DFT results

| Compound | Space group | Case | Functional | Remark | Cell volume per atom [Å³/atom] | experiment |
|---|---|---|---|---|---|---|
| CeYAl4 | F-43m | - | PET-OMat-S (machine-learned potential) | - | 20.7 | - |
| delafossite LaCuO2 | - | +1.5% biaxial strain in the (0001) plane | DFT-PBE | - | 18.7 | unstrained LaCuO2 (R-3m): volume = 18.10 Å³/atom (diffraction) |
| Hg5SSe4 | R3m | -1% uniaxial strain along [0001] | DFT-PBEsol | - | 28.2 | - |
| Cs2FeGaS4 | #5 | -1.5% biaxial strain in the (001) plane | DFT (LDA) | - | 26.7 | - |
| Ta2NbCN2 | Pm | - | DFT-PBE | - | 11.8 | - |
| Ge2Si | #156 | - | GFN1-xTB (tight binding) | - | 23.5 | - |
| FeO | #225 | started as rocksalt | DFT-PBEsol | - | 9.6 | volume = 10.12 Å³/atom (298 K, diffraction) |
| YSi2 | P6/mmm | - | vdW-DF-cx | - | 18.9 | volume = 17.53 Å³/atom (diffraction) |
| Sc2V2GeSi | #99 | - | DFT-PBE | - | 16.9 | - |
| Mn2Tl3V3O14 | #157 | - | PBE+U | - | 16.5 | - |
| Mo3VS7Se | #156 | - | DFT (LDA) | doubtful | 16.9 | - |
| GaAlN2 | #8 | - | vdW-DF-cx | - | 11.1 | - |
| K2AgFeF6 | I4/mmm | - | PBE+U | - | 16.6 | - |
| WMo3S8 | Pmm2 | +3% biaxial strain in the (010) plane | GFN1-xTB (tight binding) | doubtful: it relaxed to a cell whose proportions differ from the given one's by over 8% | 18.5 | - |
| GaVO2Se2 | #187 | - | PBE+D3(BJ) | - | 15.0 | - |
| CdZn2Se3 | #156 | - | DFT (LDA) | - | 23.6 | - |